Simulation summary

PBEsol gives YP in F-43m, #216 a mean atomic volume of 30.1 Å^3/atom. Measurements on YP (Fm-3m) find a volume of 22.69 Å³/atom (diffraction).
r2SCAN+D3(BJ) gives ordered MoSe0.5Te1.5 in P3m1, #156 a mean atomic volume of 24.1 Å^3/atom.